1. monoclinic Mg2 O8 Zr3 (C2/m), vanadium incorporated on the zirconium sublattice (site 2 of 2), 1 in 6: r2SCAN substitution energy E_sub 3.28 eV
2. orthorhombic Re1 S8 V1 W2 (Imm2): HSE06 calculated widest DOS gap near the Fermi level E_F 0.956 eV, calculated energy gap between occupied and unoccupied states 0.956 eV
3. triclinic Au3 Ge2(100) slab (P-1), 4.9 Å film: HSE06 (remark: doubtful) density of states within about 0.2 eV of the Fermi energy 0.394 states/eV per atom
4. orthorhombic ordered PbS0.2Se0.4Te0.4 (Imm2): SG4 calculated lowest direct bandgap 0.305 eV
5. trigonal Br6 Ge1 Tl1 Y1(11-20) slab (P312), 3.6 Å film: HSE06 (remark: doubtful: the cell's symmetry or starting geometry may have kept it from a lower structure) calculated lowest direct bandgap 3.644 eV
6. cubic V (vanadium) (Pm-3n), (001)-oriented surface, 4.1 Å film: MS-PBEl calculated energy gap 0.00 eV [measured: bulk V (Im-3m): band gap = 0 eV (a metal, no gap)]
7. Y4SnN2S (P-6m2), neutral Y vacancy (site 1 of 2), 32-atom cell, from the pure elements: r2SCAN E_form 2.99 eV
8. tetragonal Au6 Cu1 (P4/mmm), neutral point defect V_Au (10-fold site), 28-atom cell, Cu-rich: r2SCAN E_form 0.95 eV
9. rhombohedral Al2 C2 N1 Ti5 (R-3m), point defect Sn_Ti (next to 3 C), 1 in 20: vdW-DF-cx density of states within about 0.4 eV of the Fermi energy 0.409 states/eV per atom
10. orthorhombic Au1 La2 P4 Pd3 (C222): HSE06 density of states within about 0.4 eV of the Fermi energy 0.261 states/eV per atom
11. trigonal Al1 As3 Ga1 In1(11-20) slab (P3m1), 8.2 Å film: HSE06 calculated lowest direct bandgap 1.966 eV
12. tetragonal Al1 Fe1 Ge1 (I4mm), neutral point defect Al_Ge, 27-atom cell, from the pure elements: r2SCAN E_form -0.77 eV
13. orthorhombic Ba5 P2 Sb1 (Fmmm): r²SCAN+SOC density of states within about 0.4 eV of the Fermi energy 0.523 states/eV per atom
14. hexagonal C1 N2 Nb2 W1(11-20) slab (P-6m2), 5.9 Å film: PBEsol density of states within about 0.2 eV of the Fermi energy 0.557 states/eV per atom
15. cubic Mg1 Sn1 Sr2(110) slab (Fm-3m), 8.5 Å film: r2SCAN average nearest-neighbour interatomic distance 3.483 Å, slab thickness between the outermost nuclei 5.989 Å, shortest nearest-neighbor distance 3.438 Å
16. orthorhombic B4 Hf1 Nb2 (Immm): r²SCAN+D3(BJ)-ATM density of states within about 0.4 eV of the Fermi energy 0.166 states/eV per atom
17. orthorhombic Al2 As6 Ga6 N1 P1 (Amm2): HSE06 (remark: doubtful) calculated energy gap 0.28 eV
18. orthorhombic Al4 Co2 Ta1 Ti1 (Pmm2): MACE-MPA-0 (machine-learned potential) volume 14.2 A^3/atom
19. Cu2 La1, (110)-oriented film, about 13 Å thick, with Au for the outermost Cu: PBEsol work function Φ 3.46 eV
20. trigonal Al1 F6 Fe1 (P-31c), neutral point defect Fe_Al, 48-atom cell, from the pure elements: r²SCAN+rVV10 (remark: doubtful: it includes the strain energy of another functional's geometry) E_form 5.17 eV
21. trigonal Hf1 S3 Se7 Sn4 (P3m1), point defect Al_Sn (site 3 of 4), 1 in 12: HSE06 calculated widest DOS gap near the Fermi level E_F 1.072 eV, calculated energy gap between occupied and unoccupied states 0.000 eV
22. tetragonal Ca1 Mg1 P1(100) slab (I4/mmm), 4.1 Å film: HSE06 calculated energy gap 0.79 eV
23. A15 V3Sn, point defect Ti_Sn, 25% Ti: HISS density of states within about 0.4 eV of the Fermi energy 0.801 states/eV per atom
24. tetragonal Ge1 Ni1 Pt1 (P4/nmm), neutral point defect Ni_Ge, 24-atom cell: PBEsol avg. 1NN radial relaxation around the defect (+ outward, − inward) -0.002 Å, largest displacement of a host atom 0.125 Å